First-principles data

Crystal & Space group & Case & Theory & Remark & Result & observed \\
\hline
BaSnO2 & P4mm & - & LDA & - & formation energy per atom -2.2 eV per atom & - \\
ScAlN$_{2}$ & I4$_{1}$/amd & +0.8% (001) biaxial strain & PBEsol & - & lattice constant a 4.384 Å; unit-cell edge length c 8.321 Å; calculated density 4.151 g/cm3; average distance from each atom to its closest neighbor 2.033 Å; smallest first-neighbour distance of nitrogen 1.986 Å; maximum first-shell N–neighbour separation r$_{max}$ 2.194 Å & - \\
SnO & Cmc21 & at 1 GPa & LDA & - & calculated band gap E$_{g}$ 1.0 eV & SnO (P4/nmm) at ambient pressure: band gap = 0.7 eV \\
Lu$_{2}$Pb$_{2}$O$_{7}$ & C2/m & - & PBEsol & - & formation energy per atom -2.0 eV per atom & - \\
CoNi$_{3}$O$_{4}$ & Cmmm & - & r²SCAN+rVV10 & doubtful: the run may have ended in a false, metastable or unconverged electronic or spin state & DOS within ~0.2 eV of E$_{F}$ 0.384 states/eV per atom; electron spin polarization in an energy window around E$_{F}$ -99.76 % & - \\
Cu$_{4}$ICl$_{3}$ & P$\bar{4}$3m & -1% (111) biaxial strain & MACE-MPA-0 (machine-learned potential) & - & atomic volume 22 A^3/atom & - \\
HfGeO$_{4}$ & P$\bar{4}$m2 & - & MACE-MPA-0 (machine-learned potential) & - & atomic volume 11 A^3/atom & HfGeO4 (I41/a): volume = 10.34 Å³/atom (diffraction) \\
PbSi$_{2}$N$_{4}$ & Pm & - & PBE0@PBE & - & calculated minimum direct band gap 2.628 eV & - \\